Simulation summary

According to PET-OMat-S (machine-learned potential), Al2O3 in R-3 has a mean atomic volume of 9.2 Å³ per atom. In experiments on Al2O3 (R-3c), the volume is 8.49 Å³/atom (diffraction).
At the PBEsol level, Cu₅Co₃ in P6̄m2 shows a mean atomic volume of 11.9 Å³ per atom.
At the PBE level, Cs₂NaInCl₆ in Fm3̄m shows a mean atomic volume of 31.0 Å³ per atom.
According to PBEsol, MoGa4 in Immm (at 4 GPa) has a mean atomic volume of 16.3 Å³ per atom.
At the PBE level, SnC in P6₃mc shows a mean atomic volume of 16.4 Å³ per atom.
According to PBE+U, GeMn₃CoO₇ in P6₃ has a mean atomic volume of 11.5 Å³ per atom.
At the r²SCAN level, CuAuO₂ in R3̄m (at 2 GPa) shows a mean atomic volume of 11.6 Å³ per atom.
At the PBE+D3(BJ) level, VSSe in P3m1 shows a mean atomic volume of 17.4 Å³ per atom.
At the SevenNet-l3i5 (machine-learned potential) level, YF₃ in Fm3̄m shows a mean atomic volume of 10.9 Å³ per atom. Experiment gives YF3 (Pnma) a volume of 11.95 Å³/atom (diffraction).
At the PBEsol level, Zn2SSe in P3m1 (-1.5% uniaxial strain along [0001]) shows a mean atomic volume of 20.6 Å³ per atom.
According to PBE, Sr₃Ru₂SnO₉ in Cmmm (+0.75% biaxial strain in the (001) plane) has a mean atomic volume of 13.1 Å³ per atom.
At the LDA level, Sn₂Sb₂Se₅ in Cm (-1% uniaxial strain along [100]) shows a mean atomic volume of 26.7 Å³ per atom.
According to PBE+D3(BJ), HfZrNbS₆ in P3m1 has a mean atomic volume of 20.5 Å³ per atom.
At the PBE+D3 level, nitratine (NaNO₃) (-1% biaxial strain in the (0001) plane) shows a mean atomic volume of 12.5 Å³ per atom. As measured, unstrained NaNO3 (R-3c) has a volume of 12.28 Å³/atom (diffraction).
At the SCAN level, TiN in P6₃/mmc shows a mean atomic volume of 9.5 Å³ per atom. As measured, TiN (Fm-3m) has a volume of 9.49 Å³/atom (diffraction).
According to PBEsol, CuAuSn₈ in C222 has a mean atomic volume of 24.1 Å³ per atom.